| Formula | Space group | System | expt. | Method | Remark | Result |
|---|---|---|---|---|---|---|
| KHS | P21/m | - | - | PBEsol | - | calculated direct band gap 3.211 eV |
| Li2H4O2BrI | Pmm2 | - | - | DD-RSH-CAM | - | calculated direct band gap 6.491 eV |
| monoclinic Cu2SiS3 | - | +3.6% strain along the [001] axis, no transverse cell relaxation | unstrained Cu2SiS3 (Cc): band gap = 2.56 eV (powder) | PBE0 | - | calculated direct band gap 2.888 eV; elastic strain energy 9.596 meV/atom; uniaxial tensile stress (negative in compression) 4.668 GPa |
| Al5P3Sb2 | R3m | -4.5% biaxial strain in the (10-10) plane | - | HSE06 | doubtful: the gap is so narrow that the bands may be crossed or inverted | calculated direct band gap 0.679 eV |
| In2GaAsP2 | I-4m2 | - | - | HSE06 | - | calculated direct band gap 1.183 eV |
| Ba2SeH2 | I4/mmm | +1% biaxial strain parallel to (100), zero out-of-plane strain | - | WC | - | calculated direct band gap 1.943 eV |
| SrSnS2 | R-3m | - | - | HSE06 | - | calculated direct band gap 1.913 eV |
| Hg2Mg2Se3Te | P-4m2 | (100) plane strained biaxially by -0.8% | - | r2SCAN | - | calculated direct band gap 0.579 eV |
| CdSnO3 | R-3c | - | CdSnO3 (Pnma): optical gap = 3.0 eV (at an unstated temperature) | HSE06 | - | calculated direct band gap 2.516 eV |
| InGa3Al2As6 | Pmm2 | lattice fixed to that of InGa3Al2P6 | - | LDA | - | calculated direct band gap 0.862 eV |
| YAgS2 | P3m1 | - | - | HSE06 | - | calculated direct band gap 3.290 eV |
| Sn2PtS4Se2 | C2/m | - | - | DD-RSH-CAM+SOC | - | calculated direct band gap 1.989 eV |
| CuPS3 | P42/mnm | under an applied pressure of 8 GPa | CuPS3 (P42/mnm) at ambient pressure: band gap = 2.2 eV (298 K, UV-vis diffuse reflectance) | PBEsol | - | calculated direct band gap 0.827 eV |
| half-Heusler ScPtSb | - | - | - | sX-LDA | - | calculated direct band gap 1.280 eV |
| β-MgCl2 | P-3m1 | - | MgCl2 (R-3m): band gap = 9.2 eV | DD-RSH-CAM | - | calculated direct band gap 8.746 eV |
| ZnHg3Se4 | Amm2 | - | - | HSE06 | - | calculated direct band gap 0.411 eV |